Simulation summary

## MnTlCsO<sub>2</sub> (C2/m)
PBE+U results
largest spin moment on one atom: 4.480 μB

## VReTe4 (P-6m2), at 3 GPa
HSEsol results
largest spin moment on one atom: 1.713 μB

## Cu<sub>11</sub>Gd<sub>3</sub>B<sub>4</sub> (P6/mmm)
PBE+U results
largest spin moment on one atom: 7.030 μB

## Ba2RuSnO6 (P4/mmm)
HSE06 hybrid DFT results
largest spin moment on one atom: 1.471 μB

## NaGdS2 (R-3m)
r2SCAN meta-GGA results
largest spin moment on one atom: 6.764 μB

## RuLa<sub>2</sub>LiO<sub>6</sub> (P2<sub>1</sub>/c), +1.5% biaxial strain in the (100) plane
HSE06@PBE results
remark: not the ground state
largest spin moment on one atom: 1.928 μB
lab value: unstrained RuLa2LiO6 (P21/c): ordered moment = 2.2 μB (powder, for Ru, neutron diffraction)

## CoMn<sub>4</sub>Li<sub>7</sub>O<sub>12</sub> (C2), +2% biaxial strain in the (001) plane, other dimensions held
DFT-LDA results
remark: not the ground state
largest spin moment on one atom: 3.370 μB

## cubic BiFeO<sub>3</sub>
HSE06 hybrid DFT results
largest spin moment on one atom: 4.020 μB
lab value: BiFeO3 (R3c): ordered moment = 3.9 μB (for Fe, give or take 0.2, including the spin that spreads onto neighbouring oxygen, at 5 K, by inelastic neutron scattering, on a single crystal)

## Zn<sub>4</sub>Ni<sub>2</sub>Na<sub>2</sub>O<sub>7</sub> (P4<sub>2</sub>/mnm)
r2SCAN meta-GGA results
largest spin moment on one atom: 1.650 μB

## CrBr<sub>3</sub> (R-3), -1.5% biaxial strain in the (0001) plane, other dimensions held
r²SCAN+rVV10 results
largest spin moment on one atom: 3.032 μB
lab value: unstrained CrBr3 (rhombohedral BiI3 type, R-3): ordered moment = 2.83 μB (for Cr, polarized neutron diffraction)

## FeBa<sub>3</sub>Ge<sub>5</sub>O<sub>14</sub> (P1)
PBE+U results
largest spin moment on one atom: 3.750 μB

## SnCoEu<sub>4</sub> (F-43m)
PBE+U results
largest spin moment on one atom: 6.860 μB

## Mn2PCl (P4mm)
DFT-LDA results
largest spin moment on one atom: 2.559 μB

## NiK<sub>2</sub>F<sub>4</sub> (I4/mmm), +1.12% shear strain between [100] and [001]
LDA+U results
largest spin moment on one atom: 1.714 μB
lab value: unstrained NiK2F4 (NiK2F4 type, I4/mmm): ordered moment = 2 μB (for Ni)

## VMnRbO<sub>4</sub> (R-3)
PBE+U results
largest spin moment on one atom: 4.570 μB

## Pb3CoRhO6 (C2/c)
PBE+U results
largest spin moment on one atom: 2.590 μB